Computed values

| compound | space group | system | theory | remark | conduction band minimum below the vacuum level [eV] | expt. |
|---|---|---|---|---|---|---|
| beta-AlGaO3(1 0 0) slab | - | 5.9-Å-thick slab | HSE06@PBE | - | 3.5 | - |
| Ag2HgSiTe4(1 0 0) slab | I-42m, no. 121 | 9.4-Å-thick slab | rev-vdW-DF2 | - | 4.8 | - |
| 4H-tin(IV) sulfide | - | sheet, 4L | PBE+D3(BJ) | doubtful | 5.3 | SnS2 (P-3m1): electron affinity 4.24 eV |
| ordered In0.5Ga0.5S | P3m1, no. 156 | sheet, 1L | r²SCAN+D3(BJ) | doubtful | 4.0 | - |
| ordered AlP0.5As0.5(11-20) slab | R3m, no. 160 | 5.9-Å-thick slab | PW91 | - | 5.0 | - |
| AlAs (aluminium arsenide) | - | (1 1 0) slab, 8.1-Å-thick slab | GGA-PBE | - | 4.2 | AlAs (zincblende, F-43m): electron affinity 3.5 eV (298 K) |
| Na2MnCl4(0 1 0) slab | Pbam, no. 55 | 17.6-Å-thick slab | BLYP | - | 3.0 | - |
| rhombohedral perovskite lanthanum cobalt oxide(11-20) slab | - | 5.4-Å-thick slab | r²SCAN | - | 4.4 | - |
| SnHgSe2 | Cm, no. 8 | sheet, 3L | PBE+D3(BJ) | - | 4.8 | - |
| Ga2S3 | R-3 | (11-20) surface, 6.2 Å film | r²SCAN | doubtful: the cells may differ in a second way, such as a distortion that only some of them made, so their differences needn't come from the stated change | 4.1 | - |
| chalcopyrite magnesium silicon nitride(1 1 0) slab | I-42d, no. 122 | 9.8-Å-thick slab | TPSS | - | 2.6 | - |
| SiGe | C2/c | (001) surface, 5.6 Å film, hydrogen-capped | LDA | - | 3.3 | - |
| YIn2GaN4(0 1 0) slab | Cm, no. 8 | 5.4-Å-thick slab | HSE06@PBE | - | 3.7 | - |
| ordered Sn0.25Ge0.75(0 0 1) slab | C2/m, no. 12 | 7.1 Å layer with hydrogen surface passivation | GGA-PBEsol | - | 3.8 | - |
| KF (potassium fluoride) | Fm-3m, no. 225 | (0 0 1) slab, 10.8-Å-thick slab | GGA-PBE | - | 0.8 | - |
| HgCd2SeTe2 | I-4m2 | (100) surface, 4.6 Å film | GGA-PBE | - | 3.8 | - |
| TiS2 (titanium(IV) sulfide) | P6_3/mmc, no. 194 | sheet, 4L | r²SCAN | - | 6.2 | - |
| LaAgF4(11-20) slab | R-3m, no. 166 | 4.1-Å-thick slab | GGA-PBEsol | - | 3.0 | - |
| tetragonal germanium oxide(0 0 1) slab | - | 5.8-Å-thick slab | PBE+D3(BJ) | - | 5.8 | - |
| CrSBr | Pmmn | sheet, 2 layers | r²SCAN+rVV10 | - | 5.4 | - |
| CuPt-ordered Ga2PAs | R3m | (11-20) surface, 5.9 Å film | PBE0@PBE | - | 4.4 | - |
| hexagonal perovskite cesium magnesium trichloride(11-20) slab | - | 7.4-Å-thick slab | GGA-PBEsol | - | 1.3 | - |
| TiGeO4(1 0 0) slab | Cmmm, no. 65 | 9.6-Å-thick slab | GGA-PBE | - | 6.3 | - |
| GeSi2N4(0 1 0) slab | P2_1/m, no. 11 | 4.4-Å-thick slab | HSE06@PBE | - | 4.9 | - |
| Zn2SO(0 1 0) slab | Cm, no. 8 | 15.6-Å-thick slab | GGA-PBEsol | - | 4.4 | - |
| ordered In0.25Ga0.75Se | Cm, no. 8 | sheet, 1L | HSE06@PBE | doubtful | 3.7 | - |
| ordered Mg0.5Zn0.5Se(11-20) slab | R3m, no. 160 | 16.6-Å-thick slab | r²SCAN | - | 3.6 | - |
| Cu2WS2Se2 | Fmm2, no. 42 | sheet, 2L | rev-vdW-DF2 | doubtful | 4.5 | - |
| 3R-WS2 | R3m | sheet, 1 layer | PBE+D3(BJ) | - | 3.8 | - |
| SnSi2Ge3 | P3m1 | (11-20) surface, 6.1 Å film, hydrogen-capped | GGA-PBEsol | - | 3.3 | - |
| ZnCl2 (zinc dichloride) | R-3m, no. 166 | sheet, 2L | HSE06@PBE | - | 3.0 | - |
| ε-indium(II) selenide | - | sheet, 2L | HSE06@PBE | - | 4.3 | InSe (layered, R3m): electron affinity 4.45 eV (few layers) |